Computed values

crystal & symmetry & system & method & remark & result & measured \\
\hline
Bi2CuSbO4(TeO3)2 & P-1 & - & r²SCAN & - & K0 34 GPa & - \\
Zn4N2BrCl & I-42m & - & r²SCAN & - & ΔHf -0.47 eV atom⁻¹ & - \\
Sm2Mg2NiCuBi4 & R3m & (01-12) surface, no spin & r2SCAN+rVV10 & - & specific surface energy 0.95 J m⁻² & - \\
In2(CN2)3 & P6_3/mcm & - & r²SCAN & - & V/N 13.9 Å³ per atom & - \\
Be7C2N2 & Pmma & - & r²SCAN & - & K0 211 GPa & - \\
Ni3Ga2Sn(10-10) & P-6m2 & no spin & r²SCAN & - & specific surface energy 1.53 J m⁻² & - \\
zinc blende InP & - & - & r2SCAN+rVV10 & - & crystal density 4.75 g/cm3; formation energy with respect to competing phases -250 meV/atom; cohesive energy of the solid 3.45 eV atom⁻¹ & density 4.81 g/cm³ (cubic, 300 K), cohesive energy 159 kcal/mol, or 3.45 eV per atom (zincblende) \\
Mo3ReSi8 & P4/mmm & interstitial H atom & r²SCAN & - & single-atom hydrogen binding energy in the host -1.78 eV; ΔV_rel(H_i) 3.8 Å3; H-induced change in net cell magnetic moment (one atom added) 0.00 μ_B & - \\
Al2VO4 & Imma & - & r²SCAN & - & K0 208 GPa & - \\
MnCo3Si6 & Immm & - & r²SCAN & - & modulus of rigidity 119 GPa; tensile modulus 303 GPa & - \\
RbKBa5Nb8O26 & P4/mmm & - & r²SCAN & - & total magnetic moment per atom 0.00 Bohr magnetons per atom & - \\
RbTaO3 & Pm-3m & - & r²SCAN & - & crystal density 7.96 g/cm3; formation energy with respect to competing phases 24 meV/atom; cohesive energy of the solid 6.28 eV atom⁻¹ & - \\
Ti2TaNbC4 & P6_3mc & - & r²SCAN & - & total magnetic moment per atom 0.00 Bohr magnetons per atom & - \\
MgSi2B12 & C2/m & - & r²SCAN & - & K0 173 GPa & - \\
V4C3S2 & P-3m1 & (0001) surface & r²SCAN & on (0001), next to S & H2O dissociation barrier starting from the gas-phase molecule at the r2SCAN level 3.06 eV; activation barrier Ea for H2O(ads) dissociation calculated with the r2SCAN functional 3.17 eV; r²SCAN transition state energy for dissociative chemisorption of H2O 3.06 eV; final-state energy for H2O dissociation onto adjacent sites (r2SCAN) 3.04 eV & - \\
NbP & P-6m2 & - & r²SCAN & - & K0 192 GPa & NbP (I41md): bulk modulus 207 GPa (synchrotron XRD in a diamond anvil cell) \\
double perovskite LiBa2OsO6(111) & - & - & r²SCAN & - & WF 3.26 eV & - \\
YScC & R3 & - & r²SCAN & - & modulus of rigidity 44 GPa; tensile modulus 111 GPa & - \\
Bi14Mg3Ni5As2O48 & Cmmm & - & r2SCAN+U & the magnetic order is undecided & total magnetic moment per atom 0.03 Bohr magnetons per atom & - \\
Mn2Co2Al7 & C2/m & - & r²SCAN & - & largest site-resolved magnetic moment 2.65 μ_B; volume magnetization μ0M 0.00 T; Fermi-level spin polarization magnitude 0.00 %; energy of the lowest non-ferromagnetic order relative to the ferromagnetic state -25 meV per magnetic atom & - \\
ScGa3O6 & Cm & - & r²SCAN & - & ΔHf -2.51 eV atom⁻¹ & - \\
double perovskite Ba2ScNbO6 & Fm-3m & - & r²SCAN & - & ΔHf -3.42 eV atom⁻¹ & - \\
Mn2Co2RhSb2 & P-4m2 & - & r²SCAN & - & ΔHf -0.27 eV atom⁻¹ & - \\
spinel Cd2SiO4 & - & - & the study of doping limits (r2SCAN, against HSE06's band edges) & - & p-type doping limit relative to the valence band maximum 0.73 eV; n-type doping limit below the conduction band minimum -0.32 eV & - \\